Calculated properties

Calculations on cubic TaRuCoAl [F4̄3m, #216] with LDA yield a magnetization M of 0.09 μ_B/atom.
Calculations on FeCoRuGe [P3m1] (3 + 3 superlattice) with r²SCAN yield a magnetization M of 1.26 μ_B/atom. Measurements on FeCoRuGe (F-43m) find a saturation moment per atom of 1.25 μB (5 K, isothermal magnetisation).
Calculations on orthorhombic ordered Mo₀.₅W₀.₅Pt₂Co [Amm2, #38] (1/1 SL) with GGA-PBEsol yield a magnetization M of 0.14 μ_B/atom.
Calculations on tetragonal Fe₃Pd₄Ni [I4/mmm, #139] with HSE12 (remark: doubtful: the cells may be in different spin or electronic states, so their differences needn't come from the stated change) yield a magnetization M of 1.52 μ_B/atom.
With rev-vdW-DF2+SOC, we obtain for hexagonal MnCrS₄ [P6̄m2, #187] (1/1 SL) a magnetization M of 0.17 μ_B/atom.
With GGA-PBEsol, we obtain for hexagonal NpGa₂ [P6/mmm, #191] a magnetization M of 1.22 μ_B/atom.
With TASK, we obtain for rhombohedral Nb₄Ru₂Co₃Pt₃ [R3̄m, #166] (2/2 SL) a magnetization M of 0.65 μ_B/atom.
With HSE, we obtain for cubic Sr₂FeRuO₆ [Fm3̄m, #225] a magnetization M of 0.80 μ_B/atom.
With r²SCAN-L, we obtain for hexagonal PuSn₂ [P6/mmm, #191] a magnetization M of 1.93 μ_B/atom.
Calculations on an atomically thin sheet of NpO₂F₂ with BEEF-vdW yield a magnetization M of 0.20 μ_B/atom.
Calculations on tetragonal Mg₄CoCu₃ [P4/mmm, #123] with PBEsol+SOC yield a magnetization M of 0.11 μ_B/atom.
Calculations on trigonal Cr₃Fe₃N₂ [P312, #149] (2/2 SL) with mBEEF yield a magnetization M of 0.97 μ_B/atom.
With OFR2, we obtain for monoclinic ordered Sr₀.₅Ca₀.₅IrO₃ [C2/m, #12] (2/2 SL) a magnetization M of 0.12 μ_B/atom.
With LDA (VWN), we obtain for hexagonal Sc₂Co₃Ir₃B₄ [P6/mmm, #191] (1/1 SL) a magnetization M of 0.00 μ_B/atom.
With MGGAC, we obtain for Mn2FeGe3 [Cmmm] a magnetization M of 1.03 μ_B/atom.
With r²SCAN, we obtain for trigonal U₂CuAuSn₂ [P3̄m1, #164] (2/2 SL) a magnetization M of 1.05 μ_B/atom.
With HSE, we obtain for an atomically thin sheet of Mn₂Ga₂Se₅ (parallel-stacked bilayer, Se on top of Se) a magnetization M of 1.11 μ_B/atom.
With N12-SX, we obtain for monoclinic CuAgAlFeS₄ [P2, #3] (2/2 SL) (remark: not the ground state) a magnetization M of 0.62 μ_B/atom.
With AM05, we obtain for HfFeAg4 [F-43m] a magnetization M of 0.35 μ_B/atom.
With SCAN+rVV10, we obtain for tetragonal Ce₂CuAgO₂S₂ [P4̄m2, #115] (1/1 SL) a magnetization M of 0.25 μ_B/atom.
With HSE, we obtain for CoF2 [P42/mnm] a magnetization M of 1.00 μ_B/atom.
With r²SCAN, we obtain for AgFeCl3I [P1] a magnetization M of 0.83 μ_B/atom.
Calculations on trigonal HfVTe₄ [P3̄m1, #164] (1/1 SL) with rVV10 yield a magnetization M of 0.21 μ_B/atom.
With HISS, we obtain for orthorhombic Li₂MnCl₄ [Cmmm, #65] a magnetization M of 0.71 μ_B/atom.
With GGA-PBEsol, we obtain for tetragonal OsMnSn₄ [I422, #97] a magnetization M of 0.45 μ_B/atom.
With r²SCAN-L, we obtain for trigonal TiMoCN [P3̄m1, #164] a magnetization M of 0.23 μ_B/atom.
With GGA-PBEsol, we obtain for tetragonal Ir₂Co₃ [I4/mmm, #139] a magnetization M of 0.67 μ_B/atom.
Calculations on tetragonal ordered Fe₂Rb₀.₅K₀.₅Se₂ [P4/mmm, #123] (1/1 SL) with GGA-PBEsol yield a magnetization M of 1.15 μ_B/atom.
With r²SCAN, we obtain for orthorhombic WPtRhCo [Ama2, #40] (1/1 SL) a magnetization M of 0.36 μ_B/atom.
Calculations on cubic TaCo₂ [Fd3̄m, #227] with LDA yield a magnetization M of 0.00 μ_B/atom.
With r²SCAN, we obtain for tetragonal Fe₂PtNi₃ [P4/mmm, #123] a magnetization M of 1.33 μ_B/atom.
With LDA, we obtain for tetragonal UOTe [P4/nmm, #129] a magnetization M of 0.66 μ_B/atom.